Computed values

At the DFT-PBEsol level, ZnCs2SeSO6 [R-3m] (remark: doubtful) shows a hole effective mass mh* harmonically averaged over directions of 6.957 m₀.

According to DFT-PBEsol, ordered Ge1.5Si1.5N4 [Pm] (biaxial ε∥ = -2%, (001) plane) (remark: doubtful) has a hole effective mass mh* harmonically averaged over directions of 1.514 m₀.

At the r2SCAN+rVV10 level, Al2GaP3 [Imm2] shows a hole effective mass mh* harmonically averaged over directions of 0.318 m₀.

At the DFT-PBE level, Ti3Se2O4 [C2] shows a hole effective mass mh* harmonically averaged over directions of 1.573 m₀.

At the GLLB-SC level, ordered Mo0.5W0.5O3 [P4mm] (uniaxial strain ∥ [110]: -2.4%) (remark: doubtful: the cells may differ in a second way, such as a distortion that only some of them made, so their differences needn't come from the stated change) shows a hole effective mass mh* harmonically averaged over directions of 2.014 m₀.

At the GLLB-SC level, AlAgK2Cl6 [Fm-3m] (+1.6% biaxial strain in (001), no Poisson relaxation) (remark: doubtful) shows a hole effective mass mh* harmonically averaged over directions of 1.100 m₀.

At the DFT-PBEsol level, alpha-LiAlO2 [R-3m] shows a hole effective mass mh* harmonically averaged over directions of 1.703 m₀.

According to GLLB-SC, ZnCdSSe [P3m1] has a hole effective mass mh* harmonically averaged over directions of 0.408 m₀.

According to rVV10, WMoTe4 [Pmmn] (+1.5% uniaxial strain along [001]) has a hole effective mass mh* harmonically averaged over directions of 1.355 m₀, a strain energy per atom of 1.948 meV per atom and a uniaxial stress (+ tensile, − compressive) of 1.548 GPa.

According to DFT-r2SCAN, Sn3HfO8 [I-42m] has a hole effective mass mh* harmonically averaged over directions of 1.594 m₀.

According to DFT-r2SCAN, CuLaSTe [P2_1/c] (biaxial ε∥ = -0.75%, (010) plane) has a hole effective mass mh* harmonically averaged over directions of 0.348 m₀, a strain energy per atom of 1.140 meV per atom and an average in-plane stress (σxx + σyy)/2 (tensile > 0) of -0.871 GPa.

According to LAK, BaK2GeO4 [C2] (in the K2PbGeO4 lattice) has a hole effective mass mh* harmonically averaged over directions of 2.080 m₀.

According to GLLB-SC, ZnMg5O6 [P31m] (biaxial ε∥ = +3%, (10-10) plane) (remark: doubtful) has a hole effective mass mh* harmonically averaged over directions of 1.528 m₀.

According to GLLB-SC, PbHgSe2 [P3m1] has a hole effective mass mh* harmonically averaged over directions of 0.630 m₀.

According to revTPSS, NbRb3O8 [I-42m] (remark: doubtful) has a hole effective mass mh* harmonically averaged over directions of 4.370 m₀.

At the DFT-r2SCAN level, B3N2P [Imm2] (uniaxial strain ∥ [100]: +1.6%) (remark: doubtful) shows a hole effective mass mh* harmonically averaged over directions of 0.321 m₀.

At the DFT-PBE level, ScAl4BN6 [P3m1] (on the lattice of GaAl4BN6) shows a hole effective mass mh* harmonically averaged over directions of 1.076 m₀.

According to DFT-PBE, Zn8S2Se3Te3 [Pm] has a hole effective mass mh* harmonically averaged over directions of 0.255 m₀.

At the LAK level, cubic perovskite PbCsBr3 (uniaxial strain ∥ [110]: -3%) shows a hole effective mass mh* harmonically averaged over directions of 0.211 m₀, a strain energy per atom of 1.754 meV per atom and a uniaxial stress (+ tensile, − compressive) of -0.424 GPa. Measurements on unstrained PbCsBr3 (Pnma) find a hole mass of 0.24 m_e (single crystal, angle-resolved photoelectron spectroscopy).

At the DFT-PBEsol level, AuBaTeF [P4/nmm] shows a hole effective mass mh* harmonically averaged over directions of 0.364 m₀.

According to GLLB-SC, Al2Ga4InYN8 [Pm] (+2.4% [100] uniaxial strain, lateral dimensions fixed) has a hole effective mass mh* harmonically averaged over directions of 0.923 m₀.

At the DFT (LDA) level, SrCsBr3 [Cm] (remark: doubtful) shows a hole effective mass mh* harmonically averaged over directions of 1.549 m₀.

At the DFT-PBEsol level, InAlO3 [R3c] (on the lattice of BiAlO3) (remark: doubtful) shows a hole effective mass mh* harmonically averaged over directions of 1.894 m₀.

At the DFT-r2SCAN level, a nanosheet of Sn2MgO3 (+4% uniaxial strain along the shortest lattice vector, other dimensions fixed) (remark: doubtful) shows a hole effective mass mh* harmonically averaged over directions of 8.286 m₀.